Calculated properties

MoW (Pm-3m), on the lattice of NbW
functional: DFT-PBEsol
computed band gap Eg: 0.00 eV

TiO2-B
functional: DFT-HSE06
computed band gap Eg: 4.22 eV
lab value: band gap 3.0 eV (TiO2 (B), n-type)

BN (P-6m2), +4.5% biaxial strain in the (0001) plane
functional: DFT-r2SCAN
computed band gap Eg: 4.64 eV
lab value: unstrained BN (P-6m2): optical gap 6.04 eV (deep-UV cryogenic micro-photoluminescence of the exciton)

SrCaTiSnO6 (Pmmm)
functional: DFT-PBEsol
computed band gap Eg: 2.94 eV

SrTiO3 (R3m)
functional: GW (G0W0@LDA)
computed band gap Eg: 3.48 eV
lab value: SrTiO3 (Pm-3m): band gap 3.2 eV (powder, photoelectrochemical photocurrent spectrum)

LaYO3 (P3m1), +2.25% biaxial strain in the (10-10) plane
functional: DFT-PBEsol
computed band gap Eg: 3.97 eV

NbRu4MoC6 (P-6m2), +3% uniaxial strain along [0001]
functional: DFT-PBE
computed band gap Eg: 0.00 eV

In2Ga2SeTe3 (Fmm2), +1.5% biaxial strain in the (100) plane
functional: r2SCAN+rVV10
computed band gap Eg: 0.62 eV

CoPt2Ni (Cmmm), +1.5% biaxial strain in the (100) plane, other dimensions held
functional: DFT-PBEsol
remark: not the ground state
computed band gap Eg: 0.00 eV

Zr2Si3Ge5 (R3m)
functional: DFT-PBE
remark: doubtful: the gap is so narrow that the bands may be crossed or inverted
computed band gap Eg: 0.09 eV

W3MoSe8 (Pmm2)
functional: PBE+D3(BJ)
computed band gap Eg: 0.82 eV

TaVO5 (P21/m), +2.4% biaxial strain in the (001) plane
functional: DFT-HSE06
computed band gap Eg: 3.05 eV

Mg2SnSiN4 (I-4)
functional: DFT-PBEsol
computed band gap Eg: 2.10 eV

HfTiO4 (Pmc21)
functional: DFT-PBE
computed band gap Eg: 2.92 eV
lab value: HfTiO4 (orthorhombic, Pbcn): optical gap 3.42 eV (film, annealed, indirect allowed transition, XPS Hf:Ti 0.38:0.62, optical absorption)

Al5GaAs6 (P31m)
functional: DFT-PBE
computed band gap Eg: 1.35 eV

ZnSiN2 (R3m)
functional: DFT-HSE06
computed band gap Eg: 2.08 eV

C3Si (P3m1)
functional: HSE06@PBE
computed band gap Eg: 2.10 eV

WN (P63mc), +3% shear strain between [0001] and [1-100]
functional: DFT-r2SCAN
computed band gap Eg: 0.00 eV

MgHg3Ge2Se8 (C2), -0.8% biaxial strain in the (001) plane
functional: PBEsol+D3(BJ)
computed band gap Eg: 0.42 eV

Pb2ZrTiO6 (P4mm)
functional: revTPSS
computed band gap Eg: 1.77 eV

HfZr2SiO8 (P-4m2), on the lattice of HfZr2TiO8
functional: optB88-vdW
computed band gap Eg: 1.40 eV

WMoS2Se2 (P-6m2), at 8 GPa
functional: GW (G0W0@LDA)
remark: doubtful
computed band gap Eg: 0.73 eV
lab value: WMoS2Se2 (alloy, P63/mmc): optical gap 1.74 eV (nanostructure, UV-Vis absorbance)

HfO2 (P42/nmc)
functional: LAK
computed band gap Eg: 5.47 eV
lab value: HfO2 (amorphous): band gap 5.7 eV (electron energy loss spectroscopy)

Sr2ZrRuO6 (I4/m), +2% biaxial strain in the (001) plane
functional: DFT (LDA)
computed band gap Eg: 0.00 eV

S2SiO6 (P21/c), on the lattice of Se2SiO6
functional: HSE06@PBE
computed band gap Eg: 6.85 eV

SrMgS2 (R-3m), -1% uniaxial strain along [11-20]
functional: HSE06@PBE
computed band gap Eg: 3.71 eV

TiRuO4 (P-421m), +1% uniaxial strain along [001]
functional: DFT-PBE
computed band gap Eg: 0.00 eV

TiNbCo6 (P4/mmm)
functional: DFT-PBEsol
computed band gap Eg: 0.00 eV

zinc-blende CdS (F-43m), -2% uniaxial strain along [001]
functional: GW (G0W0@PBE)
computed band gap Eg: 1.88 eV
lab value: unstrained CdS (sphalerite, F-43m): band gap 2.42 eV (298 K)

h-WO3 (P6/mmm)
functional: HSE06@PBE
computed band gap Eg: 2.21 eV
lab value: WO3 (P6/mmm): band gap 2.81 eV (nanostructure, UV-vis diffuse reflectance)

Mg4OSe3 (R3m)
functional: DFT-PBE
computed band gap Eg: 1.42 eV

Na2TiCl6 (Fm-3m)
functional: DFT-HSE06
computed band gap Eg: 3.35 eV